Calculated properties

[GFN1-xTB (tight binding)] CuAu-ordered GaAs0.5P0.5: mean atomic volume = 23.2 A^3/atom
[PBEsol] intermetallic IrIn2 (space group P4/mmm, tetragonal): E_form = -0.10 eV/atom
[HSE06] TiMnRhSi (titanium manganese rhodium silicide) (space group F-43m, cubic) (remark: without LO-TO splitting): maximum zone-center phonon frequency (no LO-TO splitting) = 317 cm-1
[LDA] hexagonal close-packed sodium: mean atomic volume = 33.3 A^3/atom [measured: volume = 37.81 Å³/atom (5 K, diffraction)]
[r²SCAN] BiCs2F5O (space group I4mm, tetragonal), at the lattice parameters of Cs2SbOF5 (remark: without LO-TO splitting): maximum zone-center phonon frequency (no LO-TO splitting) = 685 cm-1
[r²SCAN] Pb4S2SeTe (space group P4mm, tetragonal): mean atomic volume = 30.0 A^3/atom
[mBEEF] GePt4Si3Ti4 (space group P-43m, cubic): direction-averaged hole mass mh (harmonic mean) = 0.697 m0, energy relative to the composition-weighted average of TiPtGe and TiPtSi in their F-43m forms = -0.357 meV/atom
[PET-OMAD-S (machine-learned potential)] MgZnGe2As4 (space group I-4): mean atomic volume = 23.5 A^3/atom
[r²SCAN+D3(BJ)] S3SeSnV (space group P3m1, trigonal): N(E) within ~0.2 eV of EF = 0.292 states/eV per atom, spin polarization P close to the Fermi level = 43.03 %, largest on-site spin moment = 1.302 μ_B
[PET-OMat-S (machine-learned potential)] Fe2La2RuSi6Y (space group C2/m, monoclinic): bulk modulus B = 111 GPa
[optB88-vdW] RhCuTe4 (rhodium copper telluride) (space group P2/m, monoclinic), under an applied pressure of 2 GPa: N(E) within ~0.2 eV of EF = 0.394 states/eV per atom
[LDA] CGe3 (space group P3m1, trigonal), biaxially strained by -0.8% in the (10-10) plane: N(E) within ~0.2 eV of EF = 0.205 states/eV per atom, mean carrier speed at the Fermi energy = 4.557 10⁵ m/s, ΔE vs. the undeformed cell = 1.387 meV/atom, average of the two in-plane principal stresses (tension taken as positive) = -1.663 GPa
[rigid-ion Morse (force field)] Li2O (space group P42/mnm), +1% biaxial strain in the (001) plane: mean atomic volume = 10.1 A^3/atom [measured: unstrained Li2O (Fm-3m): volume = 8.23 Å³/atom (diffraction)]
[vdW-DF3-opt1] La2ZnGa3Al4 (space group P-4m2): N(E) within ~0.2 eV of EF = 0.425 states/eV per atom
[HSE06+D3(BJ)] aluminum sulfide (Al2S3) (space group C2/m, monoclinic): theoretical Eg (direct) = 3.257 eV [measured: Al2S3 (P61): band gap = 4.1 eV]
[r²SCAN] Al2B6N5P3 (space group P3m1, trigonal): mean atomic volume = 9.3 A^3/atom
[optPBE-vdW] MgHgSi2As4 (space group I-4): mean atomic volume = 24.8 A^3/atom
[HSE06] AcLuTe3 (actinium lutetium telluride) (space group Cmcm, orthorhombic): theoretical band gap = 0.77 eV
[HSE06] ordered Mo0.25W0.75O3 (space group P4, tetragonal): highest zone-center phonon frequency of the computed cell = 1103 cm-1
[BEEF-vdW] Hf3Sb (hafnium antimonide) (space group Pm-3m, cubic) (remark: without LO-TO splitting): maximum zone-center phonon frequency (no LO-TO splitting) = 155 cm-1
[TM] MgHg2Te3 (magnesium mercury telluride) (space group Cmc21, orthorhombic): mean atomic volume = 34.2 A^3/atom
[SevenNet-0 (machine-learned potential)] SnGeO4 (space group Cmmm): mean atomic volume = 11.1 A^3/atom
[r²SCAN] Na2Li2SSe (space group P4mm): E_form = -1.39 eV/atom
[r²SCAN] Sc3Cu2Zn (space group P4/mmm): cell length a = 3.268 Å, c-axis lattice parameter = 9.808 Å, density = 5.189 g/cm^3, average nearest-neighbor distance = 2.813 Å
[r²SCAN] AuCl2HNa4 (space group P2/m, monoclinic): electron band mass = 0.30 m0
[MACE-MPA-0 (machine-learned potential)] ordered Na0.5Li1.5Te (space group P-4m2, tetragonal) (remark: without LO-TO splitting): maximum zone-center phonon frequency (no LO-TO splitting) = 298 cm-1
[HSE06] intermetallic LaIrAl5 (space group P4/mmm, tetragonal) (remark: doubtful: it includes the strain energy of another functional's geometry): E_form = -0.69 eV/atom
[PBEsol+SOC] intermetallic ZrAuAl5 (space group P4/mmm, tetragonal): N(E) within ~0.2 eV of EF = 0.454 states/eV per atom
[PET-OMat-S (machine-learned potential)] MoCoRh5Ge (space group Pmmm): lowest Γ-point phonon frequency excluding acoustic modes (imaginary reported as negative) = 96.92 cm-1
[PBEsol] FrRb2Ag3P2 (francium rubidium silver phosphide) (space group R-3m, rhombohedral) (remark: without LO-TO splitting): maximum zone-center phonon frequency (no LO-TO splitting) = 311 cm-1
[HSE06] Cd2AsI (space group I-42d), at 2 GPa: theoretical Eg (direct) = 1.560 eV
[HSE06] NbRuP (niobium ruthenium phosphide) (space group F-43m, cubic): mean atomic volume = 16.1 A^3/atom